Calculated properties

compound; space group; case; theory; remark; result; experiment
PtCu5; P-62m; -; r2SCAN; -; "electronic density of states near the Fermi level (within about 0.2 eV) 0.341 states/eV per atom; ħω_p (directional average) 6.868 eV; Drude ħω_p (ab-plane component) 7.060 eV; Drude plasma energy ħω_p along the c axis 6.466 eV; ρ_0λ averaged over transport directions 8.435 10⁻¹⁶ Ω m²; basal-plane ρλ 7.982 10⁻¹⁶ Ω m²"; -
trigonal InAl3B2Sb6; P3m1, #156; -; sX-LDA; -; calculated band-gap energy 0.00 eV; -
rhombohedral ZrMoTiTe6; R3, #146; -; BEEF-vdW; -; magnetization M 0.16 Bohr magnetons per atom; -
Sc4GaN5; Immm; -; HSE06; -; "cell parameter a 3.138 angstrom; unit-cell edge length b 4.473 angstrom; cell parameter along the c axis 15.60 angstrom; crystal density 4.847 g/cm³; nearest-neighbor distance averaged over all atoms 2.198 angstrom"; -
tetragonal Cu2Co2PtNi; P4/mmm, #123; (001) biaxial strain, ε_∥ = +1%, ε_⊥ = 0; LDA; -; magnetization M 0.66 Bohr magnetons per atom; -
tetragonal WIr2Cu; I4/mmm, #139; -; PBEsol; without LO-TO splitting; highest Γ-point phonon frequency 215 1/cm; -
B1 scandium monoselenide; -; (001) plane strained biaxially by +2%; PBEsol; -; V/N 20.3 A^3/atom; unstrained ScSe (Fm-3m): volume = 20.09 Å³/atom (diffraction)
trigonal Ga7AlS8; P3m1, #156; uniaxial strain ∥ [11-20]: -0.5%; PET-MAD-S 1.6+D3(BJ) (machine-learned potential); -; "energy difference ΔE with respect to the unstrained lattice 0.159 meV atom⁻¹; σ (uniaxial, tension positive) -0.516 GPa"; -